- BaSrZr2O6 (space group Cmmm): PBE0@PBE calculated band gap 5.74 eV
- Sr2ZrSnO6 (space group #87), -0.75% isotropic strain within the (001) plane: DFT-PBEsol energy relative to the unstrained cell 1.529 meV/atom, mean in-plane stress, positive in tension -2.186 GPa
- MgTiO3 (magnesium titanate) (space group #140): DFT (LDA) (remark: doubtful: it includes the strain energy of another functional's geometry) formation energy -3.04 eV per atom [experimental value: MgTiO3 (R-3): formation enthalpy -1570 kJ/mol, or -3.26 eV/atom (298 K, Kubaschewski's thermochemical tables)]
- Ge3N2P2 (space group #6), +2% isotropic strain within the (001) plane: DFT-PBE volume 16.8 Å³ per atom
- Ta2O5 (space group Cmmm), +1% biaxial strain in the (001) plane, other dimensions held: DFT-PBEsol hole mass (harmonic mean over directions) 2.201 m_e, energy relative to the unstrained cell 4.647 meV/atom, mean in-plane stress, positive in tension 5.662 GPa
- BiAsSe4 (space group #8): PET-OMat-S (machine-learned potential) volume 27.5 Å³ per atom
- Li5PS4Cl2 (space group #38): DFT-r2SCAN hole mass (harmonic mean over directions) 1.480 m_e
- Ba3B (space group P63/mcm): PBE+D3(BJ) formation energy 0.43 eV per atom
- alpha-quartz silica (space group #154), +2% isotropic strain within the (0001) plane: PBE+D3(BJ) calculated smallest direct gap 6.131 eV [experimental value: unstrained SiO2 (P42/mnm): optical gap 8.75 eV (single crystal, 290 K, optical absorption threshold)]
- 10H-ZnS (space group P63mc), started as P63mc (form 1): GLLB-SC calculated smallest direct gap 3.501 eV [experimental value: ZnS (zinc blende, F-43m): band gap 3.68 eV (direct, bulk)]
- Gd8O8S3Te (space group #123): PBE+U volume 18.5 Å³ per atom
- Pt6Ge2Si (space group #189), +2% uniaxial deformation along [1-100]: WC density of states within about 0.2 eV of the Fermi level 0.205 states/eV per atom